## Ho6WO12 (space group #148)
r2SCAN results
remark: 4f moments left out
magnetic moment: 0.0 μB/atom

## Dy6NpO12 (space group #148)
an independent-particle absorption spectrum (r2SCAN, shifted to HSE06's gap) results
remark: 0.45 eV above the gap
photon energy at α = 1 × 10⁴ cm⁻¹: 4.25 eV

## Sr3Fe2O5 (space group Immm)
HSE06 results
V/N: 14 A^3/atom

## D022 HfGa3 (space group #139)
r2SCAN results
V/N: 17 A^3/atom
measured: volume 17.01 Å³/atom (diffraction)